Calculated properties

compound  space group  case  theory  remark  result  measured
TiNb2Mo3  P4/mmm  -  r2SCAN  -  volume 16.4 Å³ per atom  -
MgBe2As2  P-3m1  -  HSE06  doubtful: it includes the strain energy of another functional's geometry  energy of formation -0.45 eV per atom  -
ordered Sc0.2In0.8N  I-4m2  -  r2SCAN  -  energy of formation -0.44 eV per atom  -
VF5  P4/n  at 3 GPa  MS-PBEl  -  theoretical band gap 3.71 eV  -
InPd  Pm-3m  +2% biaxial strain in the (111) plane, other dimensions held  LDA  without LO-TO splitting  top optical phonon 146 cm⁻¹  -
ordered Si0.25Ge0.75C  Pm  -  HSE06  -  volume 15.2 Å³ per atom  -
Al2PtMo  P4/mmm  -  HSE06  -  volume 14.6 Å³ per atom  -
MgBr2  I-42d  -  PBEsol+D3(BJ)  -  theoretical smallest direct gap 4.183 eV  MgBr2 (P-3m1): band gap = 8.2 eV
BiSrRaAsO6  R3  -  HSE06  -  energy of formation -1.88 eV per atom  -
AlInPAs  P3m1  +3% shear strain between [1-100] and [0001]  LDA+SOC  -  theoretical smallest direct gap 0.574 eV  -
VZrHfN3  P3m1  on the lattice of HfZrTiN3  HSEsol  -  density of states within about 0.2 eV of the Fermi level 0.406 states/eV per atom  -
Al8NiZr2  P4/mmm  -  r2SCAN  -  volume 16.4 Å³ per atom  -
La2Pt2Hg  Immm  -  r2SCAN  doubtful: it relaxed to a cell whose proportions differ from the given one's by over 8%  volume 24.5 Å³ per atom  -
ordered Hf0.5Zr0.5Br4  P2  -  TASK  doubtful  mean electron mass 4.72 electron masses  -
ZnB2O4  C2/c  -  SevenNet-l3i5 (machine-learned potential)  -  energy of formation -2.10 eV per atom  -
ZrSi2C3  Imm2  +3% uniaxial strain along [010], other dimensions held  PET-OMAD-S (machine-learned potential)  -  energy relative to the unstrained cell 10.91 meV/atom; uniaxial stress, positive in tension 9.215 GPa  -
ordered Cd0.25Hg0.75Te  Amm2  -  r2SCAN  -  volume 37.4 Å³ per atom  -
HfAgScS4  Imma  -  TASK  -  hole mass (harmonic mean over directions) 0.454 m_e  -
ScY2Mg  P4/mmm  -  PBEsol  doubtful: it relaxed to a cell whose proportions differ from the given one's by over 8%  bulk modulus 44 GPa  -
Sr2RaSe3  P-3m1  +2% biaxial strain in the (11-20) plane  r2SCAN  -  theoretical band gap 2.54 eV  -
ordered MgSe0.75Te0.25  Cm  +1% uniaxial strain along [010]  r2SCAN  -  energy relative to the unstrained cell 0.388 meV/atom; uniaxial stress, positive in tension 0.441 GPa  -
Zn2Ge2Bi3As  C2  on the lattice of Zn2Sn2Bi3As  PBEsol  without LO-TO splitting  top optical phonon 198 cm⁻¹  -
Mg5BaP4  P-3m1  +1.5% uniaxial strain along [1-100]  r2SCAN  -  lattice constant a 4.296 Å; lattice constant c 14.12 Å; density 2.847 g/cm³; mean distance to the nearest neighbour 2.673 Å; shortest distance from P to its first shell of neighbours 2.576 Å; longest distance from P to its first shell of neighbours 2.980 Å  -
WAu2Ag  P4/mmm  -  HSE06  -  energy of formation 0.29 eV per atom  -
Pt3BaP  P4mm  -  LDA  -  density of states within about 0.2 eV of the Fermi level 0.600 states/eV per atom  -
cubic antiperovskite Ca3GeO  -  -  r2SCAN  -  volume 20.8 Å³ per atom  volume = 21.14 Å³/atom (diffraction)
PtMn  P4/mmm  +1.5% biaxial strain in the (110) plane  WC  -  density of states within about 0.4 eV of the Fermi level 0.499 states/eV per atom; largest spin moment on one atom 3.658 μB  unstrained PtMn (P4/mmm): ordered moment = 4.3 μB (for Mn, atomically ordered)
GaCo2Sc3  P4/mmm  -  r2SCAN  without LO-TO splitting  top optical phonon 278 cm⁻¹  -
CdAgBi  P63mc  -  PET-OMAD-S (machine-learned potential)  without LO-TO splitting  top optical phonon 128 cm⁻¹  -
InGaZnO4  R3m  +2% uniaxial strain along [0001]  r2SCAN  -  lowest optical phonon at the zone centre (negative if imaginary) 89.22 cm⁻¹; mean lattice thermal conductivity at 300 K 22.08 W/(m K); lattice thermal conductivity across the c axis at 300 K 24.74 W/(m K); lattice thermal conductivity along the c axis at 300 K 16.78 W/(m K); mean lattice thermal conductivity at 300 K with a single isotope of each element 22.55 W/(m K)  -
Y2OH4  R-3m  -  r2SCAN  -  lowest optical phonon at the zone centre (negative if imaginary) 116.0 cm⁻¹; mean electronic relative permittivity 6.332; long-wavelength refractive index (mean over directions) 2.516  -
YLiSTe  P3m1  -  PBEsol  -  volume 25.8 Å³ per atom  -